Simulation summary

At the HSE06@PBE level, N1 Nb1 O1 (space group I4<sub>1</sub>md) (under uniaxial strain of +1% in the [110] direction) shows a theoretical smallest direct gap of 2.862 eV. In experiments on N1 Nb1 O1 (P21/c), the band gap is 2.1 eV (film).